Computed values

| compound | symmetry | system | functional | remark | result | experiment |
|---|---|---|---|---|---|---|
| NiSb2 | Pnnm | -2.4% biaxial strain in the (001) plane | PBE | - | average volume per atom 21 Å³ per atom | unstrained NiSb2 (Pnnm): volume = 20.95 Å³/atom (diffraction) |
| GeC3O8 | C2, no. 5 | +1.5% biaxial strain parallel to (001) | r²SCAN | - | longest C–X distance (X = first-shell neighbor) 1.481 Å; lattice strain perpendicular to the (001) planes -1.065 % | - |
| YMnS3 | Pm-3m | - | PBE | - | mean density of states in a window of roughly ±0.2 eV centred on EF 0.252 states/eV per atom; degree of spin polarisation around EF -15.99 %; maximum site-projected spin moment 3.270 μB | - |
| YGa2N3 (yttrium gallium nitride) | Cm, no. 8 | - | PBEsol | - | average volume per atom 13 Å³ per atom | - |
| h-BN | P63/mmc | -1.5% uniaxial strain along [1-100] | LDA | - | calculated E_gap 3.4 eV | unstrained BN (h-BN, P63/mmc): band gap = 5.9 eV (approximate) |
| Se (selenium) | P3121, no. 152 | +1.5% (0001) biaxial strain, out-of-plane dimension fixed | SCAN | - | electron effective mass 0.14 mₑ | - |
| Ga5AlN2P4 | Cm, no. 8 | -3% uniaxial strain parallel to [010] | PBEsol | - | average volume per atom 17 Å³ per atom | - |
| Co-Ni-Cu compound CoNiCu2 | P3m1, no. 156 | - | EAM (force field) | - | average volume per atom 12 Å³ per atom | - |
| hexagonal dinickel silicide | - | - | r²SCAN | - | mean density of states in a window of roughly ±0.2 eV centred on EF 0.526 states/eV per atom | - |
| Ti-Ag compound Ti2Ag | I4/mmm, no. 139 | +3% strain along [110], no Poisson relaxation | PET-OMat-S (machine-learned potential) | - | lowest zone-center optical phonon frequency (negative if imaginary) 112.8 cm^-1 | - |
| CaSrTi2O6 (calcium strontium titanium oxide) | Fm-3m, no. 225 | - | revPBE | doubtful: it includes the strain energy of another functional's geometry | formation energy per atom -2.9 eV atom⁻¹ | - |
| TaPbSe2S2 | - | two-dimensional crystal | r²SCAN | doubtful: it includes the strain energy of another functional's geometry | formation energy per atom -0.7 eV atom⁻¹ | - |
| Mn-Zn compound MnZn6 | Cmmm, no. 65 | - | MS2 | - | calculated E_gap 0.0 eV | - |
| MgZnO2 (magnesium zinc oxide) | P-4m2, no. 115 | +0.75% biaxial strain parallel to (001) | r²SCAN | - | lowest zone-center optical phonon frequency (negative if imaginary) 191.6 cm^-1; mean high-frequency relative permittivity 3.450 | - |
| YPt4B (yttrium platinum boride) | P6/mmm, no. 191 | - | PET-OMat-S (machine-learned potential) | without LO-TO splitting | ω_max(Γ) 627 cm^-1 | - |
| MnVNP | Cc, no. 9 | +1.6% biaxial strain parallel to (001) | PBEsol | doubtful: the average over energy may be far from the value at the Fermi level itself, and can even change the other way | mean density of states in a window of roughly ±0.4 eV centred on EF 0.795 states/eV per atom | - |
| HfWO5 (hafnium tungsten oxide) | Pmc21, no. 26 | - | PBE | - | calculated E_gap 2.3 eV | - |
| Cd2HfGeO6 | R3 | - | PET-OMat-S (machine-learned potential) | - | incompressibility 170 GPa | - |
| NaInS2 (sodium indium sulfide) | Pna21, no. 33 | - | SevenNet-l3i5 (machine-learned potential) | - | average volume per atom 28 Å³ per atom | NaInS2 (R-3m): volume = 20.76 Å³/atom (diffraction) |
| Li5TaO5 (lithium tantalum oxide) | C2/m, no. 12 | - | vdW-DF-cx | - | average volume per atom 10 Å³ per atom | - |
| hexagonal Ge2Bi2Te5 | P-3m1 | - | LDA | - | calculated E_gap 0.6 eV | - |
| InGaP2 (indium gallium phosphide) | P3m1, no. 156 | - | MACE-MPA-0 (machine-learned potential) | - | average volume per atom 24 Å³ per atom | - |
| PdSb (palladium antimonide) | P63/mmc, no. 194 | starting prototype: wurtzite | PBEsol | - | average volume per atom 24 Å³ per atom | - |
| Hf2Zr3TaN6 (hafnium zirconium tantalum nitride) | P3m1, no. 156 | -4.5% biaxial strain parallel to (0001) | SevenNet-l3i5 (machine-learned potential) | - | elastic strain energy 83.88 meV atom⁻¹; average in-plane stress (tensile positive) -27.40 GPa | - |